Calculated properties

Compound & Space group & Case & Method & Remark & Result & measured \\
\hline
PtTe & R3̄m & sheet, 1-layer-thick film & SevenNet-l3i5 (machine-learned potential) & doubtful: it includes the strain energy of another functional's geometry & formation enthalpy -0.35 eV atom⁻¹ & - \\
Ti₄Si₃Ge & Cmmm & Ti-site Sc (site 1 of 2), 12.5% Sc-doped & DFT-PBE & - & electronic DOS in a window of about ±0.4 eV centered on the Fermi energy 0.665 states/eV per atom & - \\
TiTaMo₄ & Amm2 & neutral Mo-on-Ta antisite, 36-atom supercell, referenced to the pure elements & DFT-PBE & - & E_form 0.06 eV & - \\
NiSi & Pmmn & (100) surface, 4.4 Å film & DFT-r2SCAN & - & average distance from each atom to its closest neighbor 2.292 Å; film thickness (nucleus to nucleus) 2.829 Å; shortest nearest-neighbor distance 2.268 Å & - \\
GaAl5P2As4 & Cm & - & PBEsol+D3(BJ) & doubtful: it includes the strain energy of another functional's geometry & formation enthalpy -0.38 eV atom⁻¹ & - \\
MoSeTe & P6̄m2 & neutral Mo-on-Se antisite, 24-atom host supercell & rev-vdW-DF2 & doubtful & net μ_spin per cell 1.997 μB & - \\
Hg₂GeO₄ & Fddd & - & HSE06@PBE & - & theoretical band gap 1.95 eV & - \\
NaCl-type strontium telluride & - & - & WC & - & longitudinal sound velocity v_l (polycrystalline) 3.631 km/s; S-wave velocity of the polycrystalline material 2.099 km/s; θ_D from elastic constants 209.9 K & - \\
InGa₃TeSe₃ & P1 & - & PBE+D3(BJ) & - & unit-cell parameter a 3.922 Å; lattice parameter b 6.770 Å; lattice constant c 16.71 Å & - \\
SnPbGe2F8 & P1 & - & DFT (LDA) & doubtful: it relaxed to a cell whose proportions differ from the given one's by over 8% & formation enthalpy -2.44 eV atom⁻¹ & - \\
B1 lead(II) telluride & - & - & LAK & - & average volume per atom 37.5 Å^3/atom & volume 33.73 Å³/atom (diffraction) \\
pyrite-type CdSe₂ & - & Se-site I, 1/16 substitution & HSE06@PBE & - & theoretical widest gap in the density of states around E_F 0.909 eV; theoretical energy separation between the highest filled and lowest empty states 0.909 eV; net μ_spin per cell 1 μB; largest on-site spin moment 0.261 μB & - \\
zinc blende cadmium selenide & - & (110) surface plane, t_film = 12.9 Å & HSE06@PBE & - & ionization potential 6.23 eV & CdSe (wurtzite, P63mc): ionisation energy 6.62 eV ((110) face, photothreshold) \\
Hf₃MoC₄ & R3̄m & neutral Mo-on-Hf antisite (site 1 of 2), 32-atom host supercell & r2SCAN+rVV10 & - & electronic DOS in a window of about ±0.4 eV centered on the Fermi energy 0.247 states/eV per atom & - \\
Ba₂SrPbO & P4/mmm & - & PBE+D3(BJ) & doubtful: the cell and its end members may not have kept one structure & formation energy referenced to the Pm3̄m phases of Ba₃PbO and Sr₃PbO 17.61 meV per atom & - \\
NbMoS₄ & C2/m & sheet, 2L & PBE+D3(BJ) & - & average distance from each atom to its closest neighbor 2.418 Å; z_max − z_min of the atomic positions 9.102 Å; average interlayer spacing 5.953 Å & - \\
Pb₂Ge₆S₃Se₅ & - & sheet & DFT-r2SCAN & - & electron affinity χ 3.74 eV & - \\
Ge₄Si & C2/m & Ge-site Bi (site 2 of 4), 1/24 substitution & rev-vdW-DF2 & doubtful & energy of substitution 1.22 eV & - \\
hcp Cd & P63/mmc & (0001) surface, 15.9 Å film & DFT-PBEsol & - & work function 4.03 eV & Cd (P63/mmc): work function 4.1 eV (average value) \\
CsCNS & Pnma & C-site B, 25% B-doped & DFT-PBEsol & - & net μ_spin per cell 1 μB; largest on-site spin moment 0.361 μB & - \\
C-type scandium(III) oxide & - & neutral native Sc interstitial, 40-atom host supercell & DFT-PBE & - & theoretical widest gap in the density of states around E_F 3.416 eV; theoretical energy separation between the highest filled and lowest empty states 0.000 eV & undoped Sc2O3 (cubic, Ia-3): band gap 6.0 eV \\
GaBSb₂ & R3m & (112̄0) surface plane, t_film = 8.0 Å & PET-OMat-S (machine-learned potential) & - & specific surface energy 0.43 J/m^2 & - \\
SnGeSSe & R3m & - & GLLB-SC & doubtful & orientationally averaged effective hole mass (harmonic average) 0.217 m_0 & - \\
Li₄ZrTiSi₂O₁₀ & P4mm & - & DFT-PBEsol & - & average volume per atom 10.5 Å^3/atom & - \\
K₂ClBr & R3̄m & - & CHGNet 0.3.0+D3(BJ) (machine-learned potential) & - & average volume per atom 32.9 Å^3/atom & - \\
L12 PrPt₃ & Pm3̄m & (111) surface plane, t_film = 4.7 Å & DFT-PBEsol & - & magnetization M 0.39 Bohr magnetons per atom & - \\
ZnO (zinc(II) oxide) & - & (10-10) film, approx. thickness 11 Å, Cd instead of the outermost Zn & DFT (LDA) & - & electron affinity χ 5.13 eV & - \\
Be₃Cu & C2/m & - & LAK & - & electronic DOS in a window of about ±0.4 eV centered on the Fermi energy 0.148 states/eV per atom & - \\
2H-molybdenum(IV) sulfide & P6₃/mmc & neutral Mo vacancy, biaxially strained by +1% in the (0001) plane, supercell of 24 atoms, sulfur-rich & DFT (LDA) & doubtful: it includes the strain energy of another functional's geometry & E_form 3.84 eV & - \\
Ni2AuSn & Fm-3m & (110) surface, 6.5 Å film & DFT-PBE & - & work function 4.78 eV & - \\
LiCo₂O₄ & Imma & Li-site Cu, 1/4 substitution & DFT-PBEsol & - & energy of substitution 2.11 eV & - \\
löllingite (iron diarsenide) & - & (010) surface plane, t_film = 17.6 Å & DFT (LDA) & doubtful & average distance from each atom to its closest neighbor 2.296 Å; film thickness (nucleus to nucleus) 16.45 Å; shortest nearest-neighbor distance 2.210 Å & - \\